First-principles data

crystal & symmetry & theory & remark & K$_0$ [GPa] & expt. \\
\hline
CsLiCdSe2 & I-4m2 & DFT-PBEsol & - & 25 & - \\
AuCsO & #139 & MACE-MPA-0 (machine-learned potential) & - & 23 & - \\
CoLuH$_3$ & #63 & DFT-PBEsol & - & 126 & - \\
black P & - & rVV10 & - & 34 & bulk modulus 30.4 GPa (black, 298 K, isothermal) \\
AlGa$_2$B$_2$As$_5$ & #160 & PET-OMAD-S (machine-learned potential) & - & 84 & - \\
Pt$_4$Co$_2$Fe$_3$ & #12 & MACE-MPA-0 (machine-learned potential) & - & 210 & - \\
Y$_6$CaSe$_8$ & #225 & PET-MAD-S 1.6 (machine-learned potential) & - & 64 & - \\
Nb$_2$TaSc$_3$C$_6$ & #12 & PET-MAD-S 1.6 (machine-learned potential) & - & 213 & - \\
Zr$_2$SeS$_3$ & #6 & r2SCAN+D3(BJ) & - & 36 & - \\
IrNiZr & #74 & PET-OMat-S (machine-learned potential) & - & 201 & - \\
Cu3Sc2InO6 & C2/m & DFT (r2SCAN) & - & 145 & - \\
RuCa$_2$H$_6$ & #225 & hybrid DFT (HSE06) & - & 62 & - \\
CuAu-type InCuS$_2$ & - & DFT-PBEsol & - & 77 & InCuS2 (I-42d): bulk modulus 75 GPa \\
La6Ru2Zn & C2/m & DFT-PBEsol & - & 41 & - \\
Al$_9$Ni$_5$Co & #146 & PET-OMat-S (machine-learned potential) & - & 133 & - \\
Ru2CoAl3 & P4/mmm & SevenNet-l3i5 (machine-learned potential) & - & 207 & - \\
RuRh2Pt & P4mm & MACE-MPA-0 (machine-learned potential) & - & 283 & - \\
GaAlTe$_2$ & #8 & rVV10 & doubtful: it relaxed to a cell whose proportions differ from the given one's by over 8% & 26 & - \\
Al$_2$Pd$_{11}$NiTa$_2$ & #139 & PET-OMat-S (machine-learned potential) & - & 175 & - \\
Sc2InN & P63/mmc & PET-MAD-S 1.6 (machine-learned potential) & - & 89 & - \\
Ga5SbAs2Se3 & Pmm2 & DFT-PBEsol & - & 44 & - \\
TaHf$_3$Sb$_4$ & #146 & DFT (r2SCAN) & - & 126 & - \\
Bi$_4$Pt$_3$Te$_2$ & #157 & DFT-PBEsol & - & 56 & - \\
CoWGe & #189 & DFT-PBEsol & - & 233 & - \\
Nb5V3C3N5 & P3m1 & DFT-PBEsol & - & 317 & - \\
Ag$_2$ZrHf & #99 & SevenNet-0 (machine-learned potential) & - & 104 & - \\
Pd$_2$Pt$_4$V & #12 & SevenNet-0 (machine-learned potential) & - & 210 & - \\
tetragonal InAgS$_2$ & - & WC & - & 66 & bulk modulus 54.1 GPa (chalcopyrite) \\
CaSrNH & #74 & DFT (r2SCAN) & - & 52 & - \\
Cd$_4$Pt$_4$La$_3$ & #71 & PET-OMAD-S (machine-learned potential) & - & 89 & - \\
SnSi8C & Cm & GFN1-xTB (tight binding) & - & 93 & - \\
Sn$_{11}$Si & #5 & MACE-MPA-0 (machine-learned potential) & - & 29 & - \\